According to PET-OMAD-S+D3(BJ) (machine-learned potential), trigonal Al$_2$Mg$_2$Se$_3$Te$_2$ [#164] has a G$_{VRH}$ of 21.38 GPa, an E$_{VRH}$ of 54.61 GPa, an elastic constant C$_{11}$ of 83.46 GPa, an elastic constant C$_{12}$ of 31.50 GPa, an elastic constant C$_{13}$ of 19.60 GPa and an elastic constant C$_{33}$ of 64.54 GPa.

At the DD-r²SCANH level, Cu2CdSiS2Te2 [C2] (+2% uniaxial strain along [001]) shows a theoretical band-gap energy of 1.66 eV.

According to LAK, cubic HgAt [#216] has an E$_{form}$ of -0.11 eV/atom.

According to SOGGA, Rh2Au3 [I4/mmm] has a net magnetization of 0.20 μ_B/atom.

At the HSE06 level, tau-AlMn [#123] (-0.5% axial strain in the [100] direction) shows a density of states within about 0.2 eV of the Fermi energy of 0.335 states/eV per atom, a spin polarization near the Fermi level of -43.69 % and a highest spin magnetic moment among all atomic sites of 3.924 μB. In the lab, unstrained AlMn (τ, P4/mmm) shows an ordered moment of 1.94 μB (for Mn).

According to HSE06+D3, orthorhombic SiSe$_2$ [#72] (under 4 GPa) has a volume per atom of 23.7 Å3/atom. Experiment gives SiSe2 (Ibam) at ambient pressure a volume of 28.25 Å³/atom (diffraction).

According to Hartree-Fock, rhombohedral InK$_3$Cl$_6$ [#148] has a bulk modulus B of 15 GPa.

At the PBEsol level, MgCuAl [Imma] shows a density of states within about 0.4 eV of the Fermi energy of 0.271 states/eV per atom.

At the SevenNet-0 (machine-learned potential) level, cubic NiGe [#198] shows a wavenumber of the lowest-lying optical phonon at the Brillouin zone centre (negative if imaginary) of 65.81 cm-1.

According to r2SCAN, rock-salt TaC [Fm-3m] (+1.6% biaxial strain in the (110) plane, other dimensions held) has a mean nearest-neighbour (NN) spacing of 2.249 Å, a shortest C nearest-neighbour distance of 2.249 Å and a longest C bond length in the first coordination shell of 2.267 Å.

According to optB88-vdW, InGa3AlSb5 [R3m] (-2% biaxial strain in the (0001) plane) has a theoretical band-gap energy of 0.00 eV.

At the SevenNet-l3i5+D3(BJ) (machine-learned potential) level, rhombohedral ZnSrC$_2$O$_6$ [#148] shows a wavenumber of the lowest-lying optical phonon at the Brillouin zone centre (negative if imaginary) of 75.00 cm-1.

According to r²SCAN+rVV10, MgCd2Zn2O5 [R3m] (+1% biaxial strain in the (10-10) plane) has a strain energy of 1.347 meV per atom and a ⟨σ$_∥$⟩ (tension positive) of 1.639 GPa.

According to optB88-vdW, tetragonal Al$_2$PtMo [#123] (at the lattice parameters of MoCuAl$_2$) has a density of states within about 0.2 eV of the Fermi energy of 0.750 states/eV per atom and an average electron speed at the Fermi level of 2.885 10⁵ m/s.

According to r²SCAN+SOC, Ga4AlN3Sb2 [R3m] (remark: doubtful) has a density of states within about 0.2 eV of the Fermi energy of 0.147 states/eV per atom.

At the r2SCAN level, tetragonal InCo$_2$Zn [#123] shows an E$_{form}$ of 0.22 eV/atom.